crystal; symmetry; case; method; remark; result; experiment
AsBaPt2; I-42d; uniaxially strained by -3% along [110]; DFT (LDA); -; "E_strained − E_unstrained 3.038 meV/atom; uniaxial stress σ (positive in tension) -1.239 GPa"; -
stannite CuInS4Zn2; I-42m; uniaxially strained by +1.6% along [110]; DFT-HSE06; -; theoretical band-gap energy 2.0 eV; -
Br5ClPb2Sr; Cm; -; B1WC; -; theoretical E_g^dir 4.366 eV; -
BeSTe3Zn3; R3m; -; PBEsol+U+SOC; -; direction-averaged hole mass m_h (harmonic mean) 0.255 m_e; -
marcasite-type OsP2; Pnnm; -; SevenNet-l3i5 (machine-learned potential); -; enthalpy of formation -0.5 eV atom⁻¹; formation enthalpy -31.5 kcal/mol (298 K)
CdGe4HgPd2Y2; C222; -; optPBE-vdW; doubtful: the cell and its end members may not have kept one structure; mixing enthalpy with respect to I-4m2 YPdCdGe2 and I-4m2 YPdHgGe2 1.843 meV/atom; -
Cs2TaSCl5; I4mm; -; PET-MAD-S 1.6+D3(BJ) (machine-learned potential); -; lowest q = 0 optical phonon frequency ν_opt (minus sign if imaginary) 61.14 1/cm; -
AlN2Sc; Pmmn; -; DFT-HSE06; -; theoretical band-gap energy 2.0 eV; -
GeRu3Si2; P4/mmm; -; PET-MAD-S 1.6 (machine-learned potential); -; enthalpy of formation -0.5 eV atom⁻¹; -
CoCu2; C2/m; constrained to the IrCu2 lattice; DFT-r2SCAN; -; net spin moment 0.6 μ_B/atom; -
ScTe; P63/mmc; at 4.5 GPa; PET-OMat-S (machine-learned potential); -; volume per atom 24 Å^3/atom; ScTe (P63/mmc) at ambient pressure: volume 24.71 Å³/atom (293 K, diffraction)
Al3RhTa2; P6_3/mmc; -; r2SCAN+rVV10; -; theoretical band-gap energy 0.0 eV; -
AsNbZr; I4/mmm; (001) biaxial strain, ε = +0.8%; HISS; -; volume per atom 18 Å^3/atom; -
KNaP2Zn2; P4mm; constrained to the RbNaZn2P2 lattice; PET-OMat-S (machine-learned potential); -; lowest q = 0 optical phonon frequency ν_opt (minus sign if imaginary) 90.40 1/cm; -
GaGe2P; I-42d; -; N12; -; volume per atom 22 Å^3/atom; -
Nb3V2Zn; Cmmm; -; OFR2; -; average DOS within approximately ±0.4 eV of the Fermi level 1.214 states/eV per atom; -
Mg2S4TeZn3; R3m; (0001) biaxial strain, ε = -1.5%; DFT (LDA); -; volume per atom 22 Å^3/atom; -
GaAlBAs3; P3m1; -; DFT-PBEsol; -; "single-crystal elastic constant C33 196.2 GPa; single-crystal elastic constant C44 43.74 GPa; ν_VRH 0.247; Vickers hardness H_V from an empirical formula 7.561 GPa; polycrystalline P-wave velocity 5.653 km/s; aggregate shear-wave velocity V_S 3.275 km/s"; -
geikielite (MgTiO3); R-3; -3% uniaxial strain along [0001]; PET-MAD-S 1.6 (machine-learned potential); -; "E_strained − E_unstrained 7.183 meV/atom; uniaxial stress σ (positive in tension) -7.562 GPa"; -
AlGaMgSSeTe2; P1; (010) biaxial strain, ε = +1%; DFT-r2SCAN; -; "lowest q = 0 optical phonon frequency ν_opt (minus sign if imaginary) 68.02 1/cm; mean clamped-ion dielectric constant 5.997; static refractive index n(0) averaged over directions 2.449"; -
Cd2O3Zn; Cc; -; DFT-r2SCAN; doubtful: the gap is so narrow that the bands may be inverted; direction-averaged hole mass m_h (harmonic mean) 0.170 m_e; -
MoN; P63/mmc; -; vdW-DF3-opt1; without LO-TO splitting; highest Γ-point phonon frequency 603 1/cm; -
Ge2Si2TiV; F222; constrained to the TiNbGe2Si2 lattice; DFT-r2SCAN; -; "average DOS within approximately ±0.2 eV of the Fermi level 0.378 states/eV per atom; unscreened plasma energy averaged over polarisation directions 3.701 eV; bulk resistivity × MFP, directional mean 19.95 10⁻¹⁶ Ω m²"; -
Mo3S2Se4; P-3m1; -; r2SCAN+rVV10; without LO-TO splitting; highest Γ-point phonon frequency 394 1/cm; -